We ran MACE-MPA-0 (machine-learned potential) on the niobium tungsten vanadium oxide NbWV2O8 (Pmmm, No. 47) (remark: without LO-TO splitting) and found that its highest phonon wavenumber at q = 0 (without LO–TO splitting) is 651 cm^-1. We ran DFT (PBEsol) on AuCuIn2O4 (C2/m) (-2.4% uniaxial strain along [100], other dimensions held) and found that its average nearest-neighbor distance is 1.966 Å, its min. In–1NN distance is 2.158 Å and its largest In–ligand distance in the first coordination shell is 2.177 Å. When ordered Sc0.5Al0.5N (Cm, No. 8) (+1.5% uniaxial strain along [001]) is calculated with PET-OMat-S (machine-learned potential), the E_strain is 0.483 meV per atom and the stress along the uniaxial loading direction (positive for tension) is 0.910 GPa. We ran r2SCAN meta-GGA on CaAl2SnO6 (R32) (at 15 GPa) and found that its theoretical Eg^dir is 1.934 eV. We ran GLLB-SC on InAlN2 (P3m1) (+2% uniaxial strain along [0001], other dimensions held) and found that its theoretical band gap is 1.67 eV. When Al0.5In0.5N (alloy, wurtzite, P63mc) is measured, the optical gap is 2.56 eV (film, sputtered on sapphire, degenerate n-type 10^20-10^21 cm-3, Burstein-Moss shifted). When β-copper(I) iodide (P63mc, No. 186) is calculated with r²SCAN+D3(BJ), the ρ is 5.928 g/cm³, the average nearest-neighbor distance is 2.583 Å, the a-axis lattice constant is 4.211 Å, the cell parameter along the c axis is 6.950 Å and the smallest separation between any copper atom and another atom is 2.583 Å. As measured, it has a = 4.31 Å (β (wurtzite), high-temperature phase, stable 402-440 C, high-temperature X-ray diffraction). As measured, CuI (marshite, F-43m) has a density of 5.68 g/cm³ (measured specific gravity). We ran LDA (VWN) on Sc6Se2Te7 (C2/m) and found that its theoretical Eg^dir is 1.140 eV. We ran DFT (PBE) on Pd3Mg intermetallic (I4/mmm, No. 139) (on the lattice of Pd3Tl) and found that its near-Fermi-level density of states (DOS, window half-width ≈ 0.2 eV) is 0.968 states/eV per atom. We ran PBE+D3(BJ) on the niobium tungsten molybdenum selenide NbW2MoSe8 (Imm2, No. 44) (+2.25% biaxial strain in the (010) plane, other dimensions held) and found that its average nearest-neighbor distance is 2.557 Å, its min. Se–1NN distance is 2.550 Å and its largest Se–ligand distance in the first coordination shell is 2.591 Å. We ran DFT (PBEsol) on cadmium fluoride (CdF2) (P42/mnm, No. 136) (-2.4% biaxial strain in the (001) plane) and found that its V/N is 15.0 Å3/atom. In the lab, unstrained CdF2 (Fm-3m) shows a volume of 13.03 Å³/atom (diffraction). When β-tin Si (I41/amd) is calculated with MACE-MPA-0 (machine-learned potential), the total energy with respect to the diamond structure is 283.5 meV per atom. When a two-dimensional (2D) nanosheet of GaInSSe (+1% biaxial strain in its plane) is calculated with DFT (PBEsol), the average electron effective mass is 0.20 m_0. When ordered CuCl0.5Br0.5 (Amm2, No. 38) is calculated with PET-MAD-S 1.6 (machine-learned potential), the lowest q = 0 optical phonon frequency ν_opt (minus sign if imaginary) is -35.88 cm^-1. When Ga10P8SbAs (Pm, No. 6) is calculated with PET-MAD-S 1.6+D3(BJ) (machine-learned potential), the E_f is -0.45 eV per atom. When In2AlP2As (P3m1) (at 0.5 GPa) is calculated with GW (G0W0@PBE), the theoretical band gap is 1.43 eV. We ran DFT (PBE) on a sheet of Ge4SSeTe2 (+3% biaxial strain in its plane) and found that its average electron effective mass is 0.26 m_0.